Calculated properties

r²SCAN run on La2MnFe3As4 in P-4m2 (remark: not the ground state) finished: volume = 18.4 Å3/atom
vdW-DF-cx run on Rh5Co in P-3m1 (remark: doubtful: it includes the strain energy of another functional's geometry) finished: formation energy per atom = 0.03 eV/atom
HSE06 run on Si3C2Sn in P3m1 finished: volume = 15.1 Å3/atom
rVV10 run on C10H10AuN2S8 in P-1 finished: volume = 13.2 Å3/atom; vs observed: volume = 13.30 Å³/atom (150 K, diffraction)
MACE-MPA-0 (machine-learned potential) run on Ti4RhCo3 in P4/mmm (remark: without LO-TO splitting) finished: maximum zone-center phonon frequency (no LO-TO splitting) = 308 cm⁻¹
GGA-PBEsol run on Pt5Li in P4/mmm finished: density of electronic states g(E) within roughly 0.2 eV on either side of the Fermi level = 1.349 states/eV per atom, Voigt–Reuss–Hill shear modulus = 64.05 GPa, E_VRH = 166.8 GPa, elastic stiffness constant C11 = 349.4 GPa, elastic stiffness constant C12 = 95.72 GPa, elastic stiffness constant C13 = 112.2 GPa
PBEsol+DMFT run on CrNi5Cu2 in I4/mmm finished: maximum dynamically screened moment of a d shell in the paramagnetic state = 2.299 μ_B, highest instantaneous on-site magnetic moment of the d electrons = 2.958 μ_B
PBEsol+DMFT run on Cs2NbBr4I2 in I4/mmm finished: maximum dynamically screened moment of a d shell in the paramagnetic state = 0.964 μ_B, highest instantaneous on-site magnetic moment of the d electrons = 1.691 μ_B
optB88-vdW run on Cu2GaAlO4 in P-3m1, +1.6% (0001) biaxial strain finished: computed lowest direct bandgap = 2.014 eV
GGA-PBEsol run on V2Al5Fe in Cmmm, at 5 GPa finished: computed band gap E_g = 0.00 eV
GGA-PBEsol run on Cs3SeO4F in I4/mcm finished: bulk modulus B_0 = 26 GPa
HSE06 run on Ba2SrZr2TiO9 in P-3m1, lattice fixed to that of Ba2SrZr2PbO9 finished: electron effective mass = 0.67 m₀
PET-MAD-S 1.6 (machine-learned potential) run on WO3 in R-3c, lattice fixed to that of TeO3 finished: Voigt–Reuss–Hill shear modulus = 88.44 GPa, E_VRH = 197.6 GPa, elastic stiffness constant C11 = 192.8 GPa, elastic stiffness constant C12 = -40.24 GPa, elastic stiffness constant C13 = 72.72 GPa, elastic stiffness constant C33 = 266.6 GPa
GGA-PBEsol run on MoMnBr5 in C2/c finished: net magnetic moment μ = 0.29 μ_B/atom
GGA-PBEsol run on LiSrH3 in Pm-3m, lattice fixed to that of LiBaH3 (remark: without LO-TO splitting) finished: maximum zone-center phonon frequency (no LO-TO splitting) = 945 cm⁻¹
TM run on Pb2RuTaO6 in P4/mmm finished: volume = 13.0 Å3/atom